DFT results

- Cr2TiNbN4 (P2/m), spins up-up-down: DFT (LDA) electronic density of states near the Fermi level (within about 0.4 eV) 0.567 states/eV per atom, electron spin polarization in an energy window around EF 1.54 %, largest on-site spin moment 1.801 Bohr magnetons, ΔE relative to the FM-initialised state 16.93 meV per Cr atom
- C24H56BiI9N4 (P-1), +3% uniaxial strain along [010], other dimensions held: HLE16 computed Eg (direct) 2.021 eV [experiment: unstrained C24H56BiI9N4 (P-1): optical gap 1.58 eV (absorption onset)]